DFT results

compound; space group; case; theory; remark; result; observed
trigonal ordered GaAs₀.₈₇₅P₀.₁₂₅; P3m1, trigonal; -2.4% biaxial strain in the (0001) plane; GFN1-xTB (tight binding); -; "strain-induced change in total energy 11.49 meV/atom; mean in-plane stress (negative in compression) -3.396 GPa"; -
tetragonal LiMg₆InO₈; P4/mmm, tetragonal; -; PBE; -; formation energy per atom -2.43 eV/atom; -
ZnSn3O4; -; sheet; r2SCAN; doubtful; EA 2.69 eV; -
A-type Y₂O₃; -; +2% biaxial strain in the (10-10) plane; CHGNet 0.3.0 (machine-learned potential); -; lowest optical phonon frequency at Γ (imaginary shown as negative) 113.0 cm-1; -
ε-Ag₃Sn; Pmmn, orthorhombic; +2.25% uniaxial strain along [100]; revPBE+D3(BJ); -; DOS within ~0.2 eV of EF 0.279 states/eV per atom; -
monoclinic MgYGaSnN₄; Pm, monoclinic; on the lattice of MgInGaSnN4; PBEsol; -; calculated VBM–CBM gap 1.02 eV; -
rock-salt YbSe; Fm-3m; +3% biaxial strain in the (001) plane; PET-OMat-S+D3(BJ) (machine-learned potential); -; volume 22.9 Å³/atom; unstrained YbSe (Fm-3m): volume = 22.67 Å³/atom (diffraction)
orthorhombic MgTiSc₂; Pmm2, orthorhombic; at 8 GPa; PBEsol; -; volume 19.0 Å³/atom; -
orthorhombic GeZrO₃; Amm2, orthorhombic; on the lattice of GeSnO3; PBE; -; hole eff. mass (directional harmonic avg.) 0.783 m_e; -
rhombohedral HfCrCN; R3m, rhombohedral; at 5 GPa; WC; -; "DOS within ~0.2 eV of EF 0.452 states/eV per atom; average vF 3.375 10⁵ m/s; near-EF spin polarization 54.49 %; largest single-site spin moment (m_max) 2.363 μB"; -
monoclinic Sr₂AlTaO₆; C2/m, monoclinic; -1.5% uniaxial strain along [010]; PET-OMat-S (machine-learned potential); doubtful; "strain-induced change in total energy 2.369 meV/atom; stress along the uniaxial loading direction (positive for tension) -4.138 GPa"; -
monoclinic TiSn₃O₈; C2/m, monoclinic; -; PBEsol; -; average Ti-site bond length (6 nearest neighbors) 1.976 Å; -
rhombohedral GaP; R3̄m, rhombohedral; -; HSE06; -; calculated VBM–CBM gap 1.54 eV; GaP (F-43m): band gap = 2.35 eV
monoclinic Hf₂Ni₂GeSi₃; Pm, monoclinic; -; PBE; -; average Hf-site bond length (12 nearest neighbors) 2.912 Å; -
tetragonal Sr₂PbRuO₆; P4/mmm, tetragonal; -; PBEsol; -; near-EF spin polarization -70.63 %; -
chalcopyrite MgSiN₂; I4̄2d, tetragonal; +3% uniaxial strain along [110], other dimensions held; PET-OMAD-S+D3(BJ) (machine-learned potential); -; lowest optical phonon frequency at Γ (imaginary shown as negative) 275.4 cm-1; -
ferroelectric LiNbO3; R3c; -1.5% biaxial strain in the (0001) plane; HSE06@PBE; -; calculated lowest direct bandgap 5.521 eV; unstrained LiNbO3 (R3c): smallest direct gap = 3.8 eV (single crystal, optical absorption)
hexagonal AlNbC₂; P6₃mc, hexagonal; -; PBEsol; "doubtful; without LO-TO splitting"; highest-frequency Γ mode without LO–TO splitting 777 cm-1; -
MgZn3O4; P3m1; -; PBEsol; -; volume 11.8 Å³/atom; -
monoclinic ordered Sn₀.₂₅Si₀.₇₅O₂; C2/m, monoclinic; -; r2SCAN; -; calculated VBM–CBM gap 4.32 eV; -
rhombohedral NaBiF₄; R3̄m, rhombohedral; -; PBE; -; formation energy per atom -2.53 eV/atom; -
Ga8P3As2Sb3; Pm; -1.2% biaxial strain in the (100) plane; PBE; -; "strain-induced change in total energy 3.134 meV/atom; mean in-plane stress (negative in compression) -1.653 GPa"; -
monoclinic InS; C2/m, monoclinic; +3% biaxial strain in the (010) plane, other dimensions held; LDA; -; calculated lowest direct bandgap 0.977 eV; unstrained InS (Pnnm): smallest direct gap = 2.44 eV (single crystal, 300 K, optical measurements)
orthorhombic B₆N₅Sb; Amm2, orthorhombic; -; revPBE+D3(BJ); -; DOS within ~0.4 eV of EF 0.127 states/eV per atom; -
rhombohedral ordered Ge₁.₅Si₁.₅N₄; R3̄m, rhombohedral; -; PBE+D3(BJ); -; conduction-band effective mass 0.35 m_e; -
ordered MoS₀.₅Se₁.₅; -; two-dimensional (2D) nanosheet; HSE06@PBE; -; calculated lowest direct bandgap 2.159 eV; -
monoclinic SnSi₄C₂Ge₃; Cm, monoclinic; -1% biaxial strain in the (001) plane; PBEsol; -; volume 17.2 Å³/atom; -
fcc Ni; -; -; PBE; -; total magnetic moment per atom 0.63 μB per atom; saturation moment per atom = 0.6 μB (fcc)
tetragonal Fe₁₂Pt₃Pd; I4/mmm, tetragonal; +2% uniaxial strain along [001]; MACE-MPA-0 (machine-learned potential); -; volume 13.1 Å³/atom; -
RuAs4; P21/c; +1% biaxial strain in the (100) plane; PET-MAD-S 1.6 (machine-learned potential); -; volume 19.1 Å³/atom; -
rhombohedral Ag₅AsBr₂; R3̄m, rhombohedral; -; MACE-MPA-0 (machine-learned potential); -; volume 23.9 Å³/atom; -
cubic Cs₂SeBr₆; Fm3̄m, cubic; -; PBEsol; -; "lowest optical phonon frequency at Γ (imaginary shown as negative) 37.94 cm-1; relative permittivity εr (electronic contribution, averaged over directions) 4.501; directionally averaged long-wavelength refractive index 2.122; Δn (ne − no) 0.000"; -